Computed values

Q: What does WC give for PbN₃Br(010) surface (Pnma) (6.3 Å film)?
A: The calculated direct gap Eg,dir is 2.253 eV.

Q: What does BLYP give for Sr₃SSe₂(010) surface (Immm) (9.2 Å film)?
A: The calculated direct gap Eg,dir is 2.452 eV.

Task: estimate the hybrid DFT (HSE06) result for Cu₂SiSe₃(010) surface (Cc) (11.6 Å film).
Answer: calculated direct gap Eg,dir 1.623 eV

Q: What does hybrid DFT (HSE06) give for scheelite-type WCaO₄?
A: The calculated direct gap Eg,dir is 5.827 eV.

Q: What does HSE06+D3(BJ) give for a free-standing 2D crystal of Sn₄ZrS₂Se₈ (Cm) (2 layers)?
A: The calculated direct gap Eg,dir is 1.386 eV.

Q: What does hybrid DFT (HSE06) give for SnBr₂(10-10) surface (P6₃/m) (14.3 Å film)?
A: The calculated direct gap Eg,dir is 3.342 eV.
As measured, bulk SnBr2 (Pnma) has a band gap of 3.4 eV (powder, 300 K, diffuse reflectance).

Q: What does rVV10 give for a free-standing 2D crystal of ScOBr (Pmmn) (2 layers)?
A: The calculated direct gap Eg,dir is 3.286 eV.

Task: estimate the hybrid DFT (HSE06) result for Hg₃CdSe₂Te₂(11-20) surface (R3m) (6.7 Å film).
Answer: calculated direct gap Eg,dir 1.550 eV

Task: estimate the HISS+SOC result for the (100) surface of LaAgOSe (P4/nmm) (10.2 Å film).
Answer: calculated direct gap Eg,dir 1.895 eV

Task: estimate the hybrid DFT (HSE06) result for PdBaTe(110) surface (I4₁md) (11.4 Å film).
Answer: calculated direct gap Eg,dir 1.067 eV

Task: estimate the HSEsol result for a sheet of InGaSSe2 (R3m) (1 layer).
Answer: calculated direct gap Eg,dir 1.296 eV

Task: estimate the N12-SX result for CdGeO₃(001) surface (C2/c) (5.3 Å film).
Answer: calculated direct gap Eg,dir 3.148 eV

Q: What does HISS+SOC give for Zn₃Mg₂S₄Se(010) surface (Cm) (3.9 Å film)?
A: The calculated direct gap Eg,dir is 4.552 eV.

Q: What does HSE06@PBE give for Pb₄STe₃(100) surface (C2/m) (21.8 Å film)?
A: The calculated direct gap Eg,dir is 1.226 eV.

Task: estimate the r2SCAN+D3(BJ) result for fergusonite NbLuO₄(110) surface (C2/c) (14.0 Å film).
Answer: calculated direct gap Eg,dir 4.044 eV

Q: What does DFT (r2SCAN) give for Tl₂PdF₆(10-11) surface (P-3m1) (10.4 Å film)?
A: The calculated direct gap Eg,dir is 2.048 eV.

Task: estimate the DFT (LDA) result for a free-standing 2D crystal of Ga₃InTe₂Se₂ (Cm) (2 layers).
Answer: calculated direct gap Eg,dir 0.477 eV

Task: estimate the N12-SX result for the (010) surface of InAl3P3As (Cm) (4.0 Å film).
Answer: calculated direct gap Eg,dir 2.988 eV

Task: estimate the DFT (r2SCAN) result for CdCu₂GeS₃Te(010) surface (Cm) (7.9 Å film).
Answer: calculated direct gap Eg,dir 1.729 eV

Q: What does DFT (r2SCAN) give for the (001) facet of aragonite (CaCO₃) (7.9 Å film)?
A: The calculated direct gap Eg,dir is 4.792 eV.

Task: estimate the HISS result for a slab model of the (110) surface of ScRbO₂ (about 10 Å thick (on the ordered crystal's own axes), with Cs for the outermost Rb).
Answer: calculated direct gap Eg,dir 4.383 eV

Task: estimate the DFT (r2SCAN) result for Zn₃SeTe₂(10-10) surface (P6₃mc) (7.2 Å film).
Answer: calculated direct gap Eg,dir 1.939 eV

Task: estimate the hybrid DFT (HSE06) result for Bi₂CdBa₂(100) surface (Cmc2₁) (7.5 Å film).
Answer: calculated direct gap Eg,dir 0.708 eV

Task: estimate the DFT-PBEsol result for tetragonal scheelite VBiO₄(101) surface (I4₁/a) (4.7 Å film).
Answer: calculated direct gap Eg,dir 3.079 eV